Q: What does MACE-MPA-0 (machine-learned potential) give for CaCdO2 (No. 62) (remark: without LO-TO splitting)?
A: The top optical phonon is 535 cm⁻¹.

Task: estimate the DFT (r2SCAN) result for MgCdZnO3 (No. 8) (remark: without LO-TO splitting).
Answer: top optical phonon 547 cm⁻¹

Q: What does MACE-MPA-0 (machine-learned potential) give for Ti4IrRh (No. 123) (remark: without LO-TO splitting)?
A: The top optical phonon is 355 cm⁻¹.

Task: estimate the PET-OMAD-S (machine-learned potential) result for CaInSe2 (No. 123) (remark: without LO-TO splitting).
Answer: top optical phonon 189 cm⁻¹

Q: What does DFT (PBEsol) give for Ga2AlPN2 (No. 44) (remark: without LO-TO splitting)?
A: The top optical phonon is 605 cm⁻¹.

Task: estimate the DFT (PBEsol) result for Ba2LaRuO6 (No. 148) (uniaxial [0001] strain of +2%) (remark: not the ground state; without LO-TO splitting).
Answer: top optical phonon 730 cm⁻¹

Q: What does DFT (r2SCAN) give for GaAl3P2As2 (Amm2) (at 2 GPa) (remark: without LO-TO splitting)?
A: The top optical phonon is 437 cm⁻¹.

Task: estimate the DFT-LDA result for SrO2 (Cmcm) (remark: without LO-TO splitting).
Answer: top optical phonon 915 cm⁻¹
Measurements on SrO2 (I4/mmm) find a highest zone-centre phonon of 865 cm⁻¹ (powder, Raman).